Formula	Space group	Case	Method	Remark	Result	expt.
GeSe	-	nanosheet	MACE-MPA-0 (machine-learned potential)	doubtful: it relaxed to a cell whose proportions differ from the given one's by over 8%	mean in-plane Young's modulus of the sheet 24.01 N/m	-
rutile HfO2	#136	12 GPa	PBE	-	computed band gap 4.1 eV	HfO2 (phase not stated) at ambient pressure: band gap = 5.6 eV
monoclinic KLuAg8Sb4	#12	-	PET-OMAD-S (machine-learned potential)	-	bulk modulus 60 GPa	-
hexagonal LaCu2	#191	-	PBEsol	-	density of states within about 0.2 eV of the Fermi level 0.607 states/eV per atom; mean Fermi velocity 5.447 10⁵ m/s	-
monoclinic CaAu2ZrS4	#7	-	SevenNet-l3i5 (machine-learned potential)	-	shear modulus (Hill average) 10.40 GPa; Young's modulus (Hill average) 28.79 GPa	-
tetragonal NaOH	#129	-	LDA	doubtful: it relaxed to a cell whose proportions differ from the given one's by over 8%	volume 9 Å³ per atom	NaOH (P21/m): volume = 10.98 Å³/atom (diffraction)
hexagonal CoPdSi	#189	NM calculation	r2SCAN	doubtful: it includes the strain energy of another functional's geometry	energy relative to the ferromagnetic start 152.5 meV per Co atom	-
orthorhombic TiSi	#65	optimized from a Cmmm geometry	TPSS	-	density of states within about 0.2 eV of the Fermi level 0.553 states/eV per atom	-
Zn2PBr	-	nanosheet	PBE0@PBE	-	computed band gap 2.0 eV	-
rutile MgF2	-	-	MACE-MPA-0 (machine-learned potential)	-	shear modulus (Hill average) 51.82 GPa; Young's modulus (Hill average) 129.6 GPa; elastic constant C11 120.6 GPa; elastic constant C12 72.43 GPa; elastic constant C13 53.42 GPa; elastic constant C33 186.0 GPa	shear modulus = 54.7 GPa, Young's modulus = 138 GPa (298 K), C11 = 138 GPa (single crystal), C12 = 88 GPa (single crystal), C13 = 62 GPa (single crystal), C33 = 201 GPa (single crystal)
trigonal HgCdSTe	#156	-	HSE03	-	computed band gap 0.2 eV	-
tetragonal GeTiO3	#99	-	HSE06	-	computed band gap 2.7 eV	-
monoclinic ScCu3In2O6	#12	-	PBEsol	-	volume 13 Å³ per atom	-
CuFeOSe	P3m1	-	PBE	not the ground state	lattice constant a 3.480 Å; lattice constant c 5.987 Å; density 5.668 g/cm³; mean distance to the nearest neighbour 2.095 Å	-
cubic Mn3Co20C6	#225	-	PBE	-	largest spin moment on one atom 3.210 μB	-
W3TaS7Se	P3m1	-	LDA	doubtful: it includes the strain energy of another functional's geometry	formation energy -1.2 eV per atom	-